Computed values

PET-OMat-S (machine-learned potential) run on monoclinic ScGaGeTe [P2/m], 1/1 SL finished: incompressibility = 53 GPa
rev-vdW-DF2 run on orthorhombic Y2NiRh [Pmma], 1/1 SL finished: DOS within ~0.4 eV of E_F = 0.540 states/eV per atom
r2SCAN meta-GGA run on tetragonal LaRhPdBiAs [P4/nmm] finished: formation energy = -0.92 eV/atom
mBJ run on chalcopyrite CdSiAs2 finished: electron effective mass m* = 0.11 m_0
BLYP+D3(BJ) run on monoclinic CaZnP [C2/m] finished: calculated energy gap = 0.93 eV
r2SCAN meta-GGA run on monoclinic MnGaB [C2/m] finished: atomic volume = 10.3 Å^3/atom
r²SCAN+D3(BJ) run on NbSeTe, 2D sheet, bilayer, one layer rotated by 180°, Se at the hollow site finished: DOS within ~0.2 eV of E_F = 0.970 states/eV per atom, interlayer binding energy of the bilayer = 0.457 J/m^2
rev-vdW-DF2 run on ReWTe4 [P-6m2], 1 + 1 superlattice finished: net magnetic moment μ = 0.07 μB/atom
PET-OMAD-S (machine-learned potential) run on orthorhombic Ta2Mo3W3 [Pmmm], 1/1 SL finished: atomic volume = 16.0 Å^3/atom
SevenNet-l3i5 (machine-learned potential) run on Cu3FeSe2S2 [Cmm2], 1 + 1 superlattice finished: incompressibility = 29 GPa
r2SCAN meta-GGA run on HfZrTi2Ge2 [P21/m], 2 + 2 superlattice finished: volumetric mass density = 7.905 g/cm^3, mean nearest-neighbour (NN) spacing = 2.726 angstrom, lattice parameter a = 7.380 angstrom, cell parameter along the b axis = 3.812 angstrom, c lattice constant = 7.626 angstrom, conventional unit cell angle β = 90.01 degrees
mBEEF run on hexagonal YGe2 [P6/mmm] finished: DOS within ~0.4 eV of E_F = 0.440 states/eV per atom
DFT (PBEsol) run on tetragonal TiCoPdIn [P4/nmm] finished: volumetric mass density = 9.261 g/cm^3, mean nearest-neighbour (NN) spacing = 2.618 angstrom, lattice parameter a = 4.128 angstrom, c lattice constant = 6.904 angstrom, average bond length from Ti to its 13 closest atoms = 2.799 angstrom
rMS-RPBEl run on hexagonal RbZnAs [P63/mmc] finished: orientationally averaged effective hole mass (harmonic average) = 0.074 m_0
r²SCAN+D3(BJ) run on monoclinic HfTiZr2S2Se6 [Pm], 1/1 SL finished: orientationally averaged effective hole mass (harmonic average) = 0.305 m_0, median optical transition energy = 2.764 eV
OFR2 run on V3Cr3Au2 [R32], 1 + 1 superlattice (remark: doubtful) finished: net magnetic moment μ = 0.22 μB/atom
DFT (PBEsol) run on SrCaIr2O6 [C2/m], 2 + 2 superlattice (remark: doubtful) finished: atomic volume = 11.6 Å^3/atom
DFT (PBEsol) run on tetragonal Rb2AgAuC4 [P-4m2], 2/2 SL finished: atomic volume = 26.5 Å^3/atom
DFT (PBEsol) run on monoclinic NaLiTiCrSe4 [P2], 2/2 SL finished: atomic volume = 19.4 Å^3/atom
rVV10 run on tetragonal MgZrCo2Ni2 [P-4m2], 2/2 SL finished: net magnetic moment μ = 0.27 μB/atom
WC run on tetragonal Nb2MoCu [P4/mmm] finished: calculated energy gap = 0.00 eV
r2SCAN meta-GGA run on orthorhombic Zn2TaN3 [Cmc21] finished: calculated energy gap = 2.63 eV; vs measured: Zn2TaN3 (alloy, P63mc): band gap = 2.4 eV (film, UV-Vis absorption)
OFR2 run on tetragonal Cs2Cd2PSb [P4mm] (remark: doubtful: it includes the strain energy of another functional's geometry) finished: formation energy = -0.42 eV/atom
DFT (PBEsol) run on tetragonal Ta4V2FeRu [P4/mmm], 1/1 SL finished: volumetric mass density = 13.68 g/cm^3, mean nearest-neighbour (NN) spacing = 2.676 angstrom, lattice parameter a = 3.092 angstrom, c lattice constant = 12.48 angstrom, average bond length from Fe to its 8 closest atoms = 2.651 angstrom, average bond length from Ru to its 8 closest atoms = 2.718 angstrom